First-principles data

## ordered FrPtBr1.5Cl1.5 (space group R-3m, No. 166)
r2SCAN results
average volume per atom: 28 A^3/atom

## hexagonal dipalladium silicide, uniaxial strain ∥ [11-20]: -1.5%
SevenNet-0 (machine-learned potential) results
average volume per atom: 15 A^3/atom
measured: unstrained Pd2Si (P-62m): volume 13.94 Å³/atom (diffraction)

## B19 TiPd
PBEsol results
average volume per atom: 15 A^3/atom
measured: TiPd (Pm-3m): volume 16.08 Å³/atom (diffraction)

## HfPdPb (space group F-43m, No. 216)
SOGGA11-X results
average volume per atom: 22 A^3/atom